hexagonal Ga3CoSr in P6_3/mmc; r2SCAN; site-resolved magnetic moment (Co): 0.09 μ_B
La5YIn3 in P63/mcm; r2SCAN; site-resolved magnetic moment (In): -0.05 μ_B
rhombohedral VTl2RbI6 in R3; r2SCAN+U+rVV10; site-resolved magnetic moment (V): 2.02 μ_B
orthorhombic Ce2NSCl2 in Pmc2_1; r2SCAN+rVV10; site-resolved magnetic moment (N): -0.07 μ_B
Rb3NiPu2O9 in P-3m1; r2SCAN+U; site-resolved magnetic moment (Ni): 1.65 μ_B
monoclinic SnCrO4 in P2_1/c; r2SCAN+U; site-resolved magnetic moment (Cr): 1.84 μ_B
monoclinic CoNiS4 in P2_1/c; r2SCAN; site-resolved magnetic moment (Co): 1.10 μ_B
monoclinic PuSrCl4 in C2/c; r2SCAN+U; site-resolved magnetic moment (Pu): 5.40 μ_B
triclinic C22H28CuN2O10 in P-1; r2SCAN+rVV10; site-resolved magnetic moment (Cu): 0.68 μ_B
cubic Mn2Np in Fd-3m; r2SCAN; site-resolved magnetic moment (Np): -4.05 μ_B; site-resolved magnetic moment (Mn): 3.32 μ_B [experiment: ordered moment 0.3 μB (powder, for Np, 5 K, polarized neutron diffraction at 60 kOe), ordered moment 0.2 μB (cubic Laves phase (MgCu2 type), for Mn, neutron diffraction or Mössbauer)]
cubic CrPS in P2_13; r2SCAN; site-resolved magnetic moment (Cr): 2.81 μ_B; site-resolved magnetic moment (P): -0.11 μ_B; site-resolved magnetic moment (S): -0.04 μ_B
monoclinic ordered Cs0.5Li0.5PuF4 in P2/m; r2SCAN; site-resolved magnetic moment (Pu): 4.41 μ_B
cubic TcGaSr2O6 in Fm-3m; r2SCAN; site-resolved magnetic moment (Tc): 1.14 μ_B; site-resolved magnetic moment (O): 0.04 μ_B
orthorhombic RhCo2Hf3 in Cmmm; r2SCAN; site-resolved magnetic moment (Co): 1.55 μ_B; site-resolved magnetic moment (Rh): 0.22 μ_B
tetragonal PdNiIO6 in P4_2nm; r2SCAN; site-resolved magnetic moment (Ni): 1.51 μ_B; site-resolved magnetic moment (Pd): -0.18 μ_B
tetragonal Sn2TaTi5 in P-4m2; r2SCAN; site-resolved magnetic moment (Ta): -0.09 μ_B
ZnMn3O7 in R-3; r2SCAN+U+rVV10; site-resolved magnetic moment (Mn): 2.61 μ_B
orthorhombic CuRh2Ni in Pmm2; r2SCAN; site-resolved magnetic moment (Ni): 0.85 μ_B; site-resolved magnetic moment (Cu): 0.10 μ_B
trigonal NpAgNaCl6 in P-31c; r2SCAN+U; site-resolved magnetic moment (Np): 2.89 μ_B
Hf2CrIr in Fm-3m; r2SCAN; site-resolved magnetic moment (Hf): -0.16 μ_B; site-resolved magnetic moment (Cr): 1.35 μ_B
K2Co(SO4)2·6H2O in P21/c; r2SCAN+U; site-resolved magnetic moment (Co): 2.63 μ_B
monoclinic RuAgSbO6 in C2/c; r2SCAN; site-resolved magnetic moment (Ag): -0.36 μ_B; site-resolved magnetic moment (Ru): 1.38 μ_B
Sc12Ni6Ga in Im-3; r2SCAN; site-resolved magnetic moment (Sc): 0.06 μ_B; site-resolved magnetic moment (Ni): 0.05 μ_B
Fe2Co5Ir in I4/mmm; r2SCAN; site-resolved magnetic moment (Fe): 3.00 μ_B; site-resolved magnetic moment (Ir): 0.85 μ_B
EuO in Fm-3m; r2SCAN; site-resolved magnetic moment (Eu): 6.65 μ_B; site-resolved magnetic moment (O): -0.09 μ_B [experiment: ordered moment 6.9 μB (rock salt, for Eu)]
rhombohedral CrNaSe2 in R-3m; r2SCAN; site-resolved magnetic moment (Cr): 2.97 μ_B; site-resolved magnetic moment (Se): -0.10 μ_B [experiment: ordered moment 2.3 μB (for Cr, neutron diffraction)]
K2Pu2Br7 in Cmmm; r2SCAN+rVV10; site-resolved magnetic moment (Pu): 5.23 μ_B
cubic Ag3K4CsF12 in Im-3; r2SCAN; site-resolved magnetic moment (Ag): 0.36 μ_B; site-resolved magnetic moment (F): 0.07 μ_B
tetragonal NiFeYP2 in I-4m2; r2SCAN; site-resolved magnetic moment (Fe): 1.65 μ_B; site-resolved magnetic moment (Ni): 0.24 μ_B
VCrMnRu in F-43m; r2SCAN; site-resolved magnetic moment (V): 1.12 μ_B; site-resolved magnetic moment (Cr): -2.64 μ_B; site-resolved magnetic moment (Mn): 3.59 μ_B
Co2Pd3Pt in C2/m; r2SCAN; site-resolved magnetic moment (Pt): 0.43 μ_B
tetragonal Ni5MnSi in P4/mmm; r2SCAN; site-resolved magnetic moment (Mn): 3.58 μ_B; site-resolved magnetic moment (Si): -0.05 μ_B